Simulation summary

Ta2MnPd9 [I4/mmm], I4/mmm atomic arrangement with 56% mixed pairs
functional: PBEsol
formation energy: -0.4 eV/atom

AgCSe3 [R-3c]
functional: r2SCAN
density of states within about 0.2 eV of the Fermi level: 0.402 states/eV per atom

Lu2CuO4 [I4/mmm], fixed Gd2CuO4 cell
functional: PBEsol+DMFT
calculated band gap: 0.0 eV

Ag2TiN2 [P-3m1]
functional: HISS
density of states within about 0.2 eV of the Fermi level: 0.182 states/eV per atom
shear modulus (Hill average): 68.21 GPa
Young's modulus (Hill average): 178.6 GPa
elastic constant C11: 311.7 GPa
elastic constant C12: 107.7 GPa
elastic constant C13: 92.60 GPa

AuBiO2 [P63/mmc]
functional: PBEsol
volume: 18 Å³/atom

TaCoNi2 [Pmmn]
functional: r2SCAN
density: 12.47 g/cm³
mean distance to the nearest neighbour: 2.501 Å
lattice constant a: 4.120 Å
lattice constant b: 5.053 Å
lattice constant c: 4.571 Å
shortest distance from Ni to another atom: 2.491 Å

HfCuSn [P63mc]
functional: OFR2
calculated band gap: 0.0 eV

Ag2SiS3 [P21/c], +3% biaxial strain in the (001) plane, other dimensions held
functional: PBEsol
mean electron effective mass: 0.24 m_e

Se2F [C2/m]
functional: HSE06+D3(BJ)
calculated smallest direct gap: 1.181 eV

Ca5PdCd4 [P4/mmm]
functional: PET-OMAD-S (machine-learned potential)
bulk modulus: 40 GPa

Co4NiCu [P-6]
functional: vdW-DF2
calculated band gap: 0.0 eV

CoSn2 [I4/mcm]
functional: PBEsol
volume: 18 Å³/atom
observed: volume = 18.42 Å³/atom (diffraction)

AsTe [Fm-3m]
functional: r2SCAN
volume: 26 Å³/atom

Fe4PtPd [F-43m], +2% [001] uniaxial strain
functional: r2SCAN+rVV10
net magnetic moment: 2.0 μB/atom

TiSnPtS6 [Cm]
functional: mBEEF
remark: doubtful
mean electron effective mass: 0.82 m_e

AlAuF6 [R-3]
functional: r2SCAN
density: 5.846 g/cm³
mean distance to the nearest neighbour: 1.848 Å
lattice constant a: 4.930 Å